Q: What does r²SCAN give for tetragonal Ba3HfRe2O9 [No. 123]?
A: The maximum atomic magnetic moment μ_max is 1.21 μ_B, the μ0M is 0.00 T and the energy of the lowest non-ferromagnetic order relative to the ferromagnetic state is -420 meV per magnetic atom.

Q: What does r²SCAN give for Hf6FeTe2 [P-62m] (remark: the magnetic order is undecided)?
A: The maximum atomic magnetic moment μ_max is 1.21 μ_B, the μ0M is 0.04 T, the abs(P(EF)) is 9 % and the energy of the lowest non-ferromagnetic order relative to the ferromagnetic state is 8 meV per magnetic atom.

Q: What does r²SCAN give for triclinic Cu3GeO5 [No. 2]?
A: The maximum atomic magnetic moment μ_max is 0.62 μ_B, the μ0M is 0.12 T and the abs(P(EF)) is 100 %.

Task: estimate the r2SCAN+U result for La4Ni3O12 [R-3] (remark: the magnetic order is undecided).
Answer: maximum atomic magnetic moment μ_max 0.55 μ_B, μ0M 0.00 T and energy of the lowest non-ferromagnetic order relative to the ferromagnetic state 1 meV per magnetic atom

Task: estimate the r²SCAN result for orthorhombic CuCo3GaSe5 [No. 21].
Answer: maximum atomic magnetic moment μ_max 2.27 μ_B, μ0M 0.00 T and energy of the lowest non-ferromagnetic order relative to the ferromagnetic state -153 meV per magnetic atom

Q: What does r²SCAN give for rhombohedral EuTa4C4N [No. 160]?
A: The maximum atomic magnetic moment μ_max is 6.48 μ_B, the μ0M is 0.66 T, the abs(P(EF)) is 42 % and the energy of the lowest non-ferromagnetic order relative to the ferromagnetic state is 13 meV per magnetic atom.

Task: estimate the r2SCAN+rVV10 result for orthorhombic K2CoS2 [No. 72].
Answer: maximum atomic magnetic moment μ_max 2.24 μ_B, μ0M 0.00 T and energy of the lowest non-ferromagnetic order relative to the ferromagnetic state -115 meV per magnetic atom

Q: What does r²SCAN give for tetragonal Cs2AgF6 [No. 139] (remark: the magnetic order is undecided)?
A: The maximum atomic magnetic moment μ_max is 0.37 μ_B, the μ0M is 0.00 T and the energy of the lowest non-ferromagnetic order relative to the ferromagnetic state is -1 meV per magnetic atom.

Q: What does r²SCAN give for triclinic CrVMoO7 [No. 2]?
A: The maximum atomic magnetic moment μ_max is 2.29 μ_B, the μ0M is 0.00 T and the energy of the lowest non-ferromagnetic order relative to the ferromagnetic state is -7 meV per magnetic atom.

Task: estimate the r2SCAN+rVV10 result for monoclinic CuMn2O4 [No. 10] (remark: the magnetic order is undecided).
Answer: maximum atomic magnetic moment μ_max 3.28 μ_B, μ0M 0.95 T and energy of the lowest non-ferromagnetic order relative to the ferromagnetic state 1 meV per magnetic atom

Task: estimate the r²SCAN result for tetragonal Mn3SiN4 [No. 121].
Answer: maximum atomic magnetic moment μ_max 3.48 μ_B, μ0M 0.40 T, abs(P(EF)) 91 % and energy of the lowest non-ferromagnetic order relative to the ferromagnetic state -248.4 meV per magnetic atom

Task: estimate the r2SCAN+rVV10 result for orthorhombic Ce4C2Cl5 [No. 71].
Answer: maximum atomic magnetic moment μ_max 0.97 μ_B, μ0M 0.00 T, abs(P(EF)) 0.0 % and energy of the lowest non-ferromagnetic order relative to the ferromagnetic state -8 meV per magnetic atom

Task: estimate the HSE06 result for spinel Co2TiO4 [No. 227].
Answer: maximum atomic magnetic moment μ_max 2.63 μ_B, μ0M 0.94 T and energy of the lowest non-ferromagnetic order relative to the ferromagnetic state 6 meV per magnetic atom
In the lab, Co2TiO4 (alloy, Fd-3m) shows an ordered moment of 2.11 μB (for Co, 1.6 K, neutron powder diffraction).

Q: What does PBE give for hexagonal La5OsAl3 [No. 193]?
A: The maximum atomic magnetic moment μ_max is 0.10 μ_B, the μ0M is 0.02 T, the abs(P(EF)) is 0.0 % and the energy of the lowest non-ferromagnetic order relative to the ferromagnetic state is 3 meV per magnetic atom.

Task: estimate the r²SCAN result for tetragonal LiGdCd2 [No. 123].
Answer: maximum atomic magnetic moment μ_max 7.35 μ_B, μ0M 0.00 T, abs(P(EF)) 0.0 % and energy of the lowest non-ferromagnetic order relative to the ferromagnetic state -23 meV per magnetic atom

Q: What does r2SCAN+rVV10 give for NiMnCl6 [R-3]?
A: The maximum atomic magnetic moment μ_max is 2.91 μ_B, the μ0M is 0.00 T and the energy of the lowest non-ferromagnetic order relative to the ferromagnetic state is -6 meV per magnetic atom.